First-principles data

Within PET-OMat-S (machine-learned potential), tetragonal Ca1 Ge1 Ir2 Si1 (I4mm) (+1% biaxial strain in the (100) plane) is found to have a volume of 18 Å^3/atom.
In the lab, SiAs2 (Pa-3) shows a volume of 18.21 Å³/atom (diffraction). Within DFT (PBEsol), cubic silicon diarsenide is found to have a volume of 18 Å^3/atom.